Computed values

| formula | symmetry | system | experimental value | functional | remark | result |
|---|---|---|---|---|---|---|
| WC$_2$ | No. 166 | - | - | HSE06 | - | D(E) averaged from about 0.4 eV below to about 0.4 eV above E$_F$ 0.229 states/eV per atom |
| NiSnSb$_2$ | No. 156 | - | - | LDA | - | spectral reflectance at 589 nm 51.98 %; n(589 nm) 2.674; extinction coefficient at 589 nm 2.963; n(193 nm) 0.918; extinction coefficient at 193 nm 1.889 |
| LaCuHgAu | C2/m | 2 + 2 superlattice | - | r2SCAN+SOC | - | D(E) averaged from about 0.4 eV below to about 0.4 eV above E$_F$ 0.519 states/eV per atom |
| TiBrClI$_2$ | No. 65 | superlattice with a 2 + 2 repeat | - | PET-OMat-S+D3(BJ) (machine-learned potential) | - | cell volume per atom 30 Å3/atom |
| Hg2SnGeAs2P2 | P-4 | 2 + 2 superlattice | - | r2SCAN | - | ρ$_{calc}$ 6.570 g cm⁻³; nearest-neighbor distance averaged over all atoms 2.464 Å; cell parameter a 5.941 Å; unit cell dimension c 11.52 Å; mean P–neighbor distance (4 nearest neighbors) 2.511 Å; mean As–neighbor distance (4 nearest neighbors) 2.591 Å |
| TaNbAs4 | P2/c | 2 + 2 superlattice | - | MACE-MPA-0 (machine-learned potential) | - | cell volume per atom 18 Å3/atom |
| NiSi | Pmmn | - | - | PBEsol+SOC | - | D(E) averaged from about 0.4 eV below to about 0.4 eV above E$_F$ 0.281 states/eV per atom |
| Li2TaNbO4 | P-6m2 | 1 + 1 superlattice | - | PBEsol | - | formation enthalpy -2.5 eV per atom |
| Li$_3$AgH$_4$Se$_2$S$_2$ | No. 3 | superlattice with a 2 + 2 repeat | - | PBEsol | - | electron effective mass m* 0.40 m0 |
| BaMgO$_4$ | No. 5 | - | - | LDA | doubtful: it includes the strain energy of another functional's geometry | formation enthalpy -2.0 eV per atom |
| SnAsSe$_3$ | - | ultrathin sheet | - | rev-vdW-DF2 | - | electron work function 5.4 eV |
| ordered Ta$_{0.5}$Nb$_{0.5}$Co$_4$Cu | No. 115 | superlattice with a 1 + 1 repeat | - | r2SCAN | - | formation enthalpy 0.0 eV per atom |
| UCo$_4$Sn | No. 216 | - | - | HSE06 | - | D(E) averaged from about 0.4 eV below to about 0.4 eV above E$_F$ 0.513 states/eV per atom |
| Co$_8$FeAg | No. 13 | superlattice with a 2 + 2 repeat | - | PBEsol | - | mean Fe–neighbor distance (12 nearest neighbors) 2.542 Å; mean Ag–neighbor distance (12 nearest neighbors) 2.572 Å |
| AuB$_2$ | No. 191 | - | volume = 10.02 Å³/atom (diffraction) | r2SCAN | - | cell volume per atom 11 Å3/atom |
| BaHgO2 | R-3m | - | - | HSE06 | - | absorption edge at α = 10 μm⁻¹ 4.363 eV; spectral reflectance at 589 nm 9.986 %; n(589 nm) 1.924; extinction coefficient at 589 nm 0.000; n(193 nm) 1.953; extinction coefficient at 193 nm 0.887 |
| CrFe$_2$Co | No. 119 | - | - | PBEsol | doubtful | D(E) averaged from about 0.4 eV below to about 0.4 eV above E$_F$ 1.335 states/eV per atom; spin polarization P close to the Fermi level -4.23 %; max. atomic spin moment m$_s$ 0.819 Bohr magnetons |
| ScInTe$_2$ | No. 187 | superlattice with a 2 + 2 repeat | - | r2SCAN | - | ρ$_{calc}$ 5.319 g cm⁻³; nearest-neighbor distance averaged over all atoms 2.986 Å; cell parameter a 4.213 Å; unit cell dimension c 16.86 Å; mean Sc–neighbor distance (6 nearest neighbors) 2.965 Å; mean In–neighbor distance (6 nearest neighbors) 3.525 Å |
| LaCoInGaBi | Pmmm | 1 + 1 superlattice | - | HSE06 | - | formation enthalpy -0.4 eV per atom |
| Au$_3$GaTe$_4$ | No. 121 | - | - | WC | - | D(E) averaged from about 0.4 eV below to about 0.4 eV above E$_F$ 0.487 states/eV per atom |
| CuAgAs₂S₂ | P2₁/c | superlattice period 2 + 2 | - | HSE06 | doubtful: it includes the strain energy of another functional's geometry | formation enthalpy -0.2 eV per atom |
| MnCo$_2$Al$_2$Ga$_2$ | No. 123 | superlattice with a 2 + 2 repeat | - | PBEsol | - | formation enthalpy -0.3 eV per atom |
| LiCa2CuO4 | P4/mmm | - | - | r2SCAN | - | electron effective mass m* 1.30 m0 |
| HfZrNb2 | Cmm2 | - | - | PBEsol | - | cell volume per atom 20 Å3/atom |
| HfNi$_4$Hg | No. 216 | - | - | HSE06 | - | cell volume per atom 13 Å3/atom |
| MnCoN$_2$ | No. 115 | superlattice with a 4 + 4 repeat | - | r2SCAN | - | cell volume per atom 9 Å3/atom |
| Ce2Se2BrCl | P-4m2 | 1 + 1 superlattice | - | SevenNet-l3i5 (machine-learned potential) | - | bulk elastic modulus 56 GPa |
| LaGaTeSe | No. 6 | superlattice with a 4 + 4 repeat | - | r2SCAN | - | ρ$_{calc}$ 6.265 g cm⁻³; nearest-neighbor distance averaged over all atoms 2.820 Å; cell parameter a 8.107 Å; b-axis length 4.447 Å; unit cell dimension c 12.21 Å; interaxial angle β in the conventional cell 90.17 degrees |
| SrCaAg2AsP | P-3m1 | 2 + 2 superlattice | - | HSE06 | - | cell volume per atom 23 Å3/atom |
| Ti₂CoRhCu₂ | C2/m | superlattice period 2 + 2 | - | r2SCAN | - | formation enthalpy -0.4 eV per atom |
| ZrTiMn2Co2Ga2 | P-4m2 | 1 + 1 superlattice | - | mBEEF | doubtful: it includes the strain energy of another functional's geometry | formation enthalpy -0.3 eV per atom |
| Ca$_2$PtRhSi$_2$ | No. 11 | superlattice with a 2 + 2 repeat | - | optB88-vdW | - | D(E) averaged from about 0.4 eV below to about 0.4 eV above E$_F$ 0.564 states/eV per atom |